First-principles data

Hg3Cd5S4Se4 (space group R3m, no. 160) | revPBE+D3(BJ) | calculated band gap E_g 0.00 eV
hexagonal-diamond germanium (space group P6_3/mmc, no. 194), +1.2% biaxial strain in the (10-10) plane | PBEsol | calculated band gap E_g 0.00 eV
Ga5AlN2P4 (space group Cm), -3% uniaxial strain along [010], other dimensions held | HSE06@PBE | calculated band gap E_g 0.97 eV
NbZr2Hf2N5 (space group R-3m, no. 166) | rSCAN | calculated band gap E_g 0.00 eV
Sc2SnSe4, two-dimensional crystal | PBE | calculated band gap E_g 0.37 eV
ZrHfGe2O8 (space group C2/m, no. 12) | GW (G0W0@PBE) | calculated band gap E_g 2.95 eV
ZnCdSe2 (space group P-4m2, no. 115), +2% biaxial strain in the (001) plane | PBEsol | calculated band gap E_g 0.75 eV [lab value: unstrained ZnCdSe2 (alloy, F-43m): band gap 2.1 eV (experimental value quoted from Adachi's 2009 compilation)]
LiInBiCl (space group P-6m2) | RPBE | calculated band gap E_g 0.00 eV
Bi3SbSTe5 (space group P1, no. 1), +0.75% shear strain between [010] and [100] | PBE+D3(BJ) (remark: doubtful: it relaxed to a cell whose proportions differ from the given one's by over 8%) | calculated band gap E_g 0.12 eV
SnCdSi2O7 (space group C2, no. 5), -1.5% biaxial strain in the (001) plane | PBE | calculated band gap E_g 2.72 eV
AlInZr4N2 (space group P-6m2, no. 187), +2% biaxial strain in the (0001) plane | SCAN | calculated band gap E_g 0.00 eV
wurtzite gallium arsenide (space group P6_3mc, no. 186), +2.25% shear strain between [11-20] and [1-100] | HSE06@PBE | calculated band gap E_g 1.14 eV [lab value: unstrained GaAs (phase not stated): band gap 1.43 eV (near room temperature)]
TiS2 (space group P-3m1), +3% biaxial strain in the (0001) plane | PBE | calculated band gap E_g 0.00 eV [lab value: unstrained TiS2 (C6, P-3m1): optical gap 0.7 eV (298 K, Ti1+xS2, x near 0)]
TaC2 (space group P6/mmm) | PBE | calculated band gap E_g 0.00 eV
In5P2AsSb2 (space group Cm) | PBEsol | calculated band gap E_g 0.00 eV
CdZnBe10O12 (space group P1, no. 1), +3% biaxial strain in the (010) plane, other dimensions held | HSE06@PBE | calculated band gap E_g 4.66 eV